| formula | symmetry | measured | method | atomic volume [Å3/atom] |
|---|---|---|---|---|
| C3MnSc3 | Cmcm | - | PBEsol | 12.7 |
| MgZr$_2$Pt | P4mm | - | r2SCAN | 20.2 |
| Pb$_4$STe$_3$ | C2/m | - | PBEsol | 31.3 |
| tetragonal BaTiO3 | P4mm | volume 12.86 Å³/atom (diffraction) | r2SCAN | 13.0 |
| chromium thiochloride | P3m1 | - | r²SCAN+rVV10 | 19.7 |
| MgPtIn | I4mm | - | PET-OMat-S (machine-learned potential) | 18.3 |
| Hf$_3$CoNi$_2$Al$_3$ | P$\bar{6}$2m | - | PBEsol | 15.2 |
| ZrPtGa$_2$ | Pnma | - | MACE-MPA-0 (machine-learned potential) | 16.9 |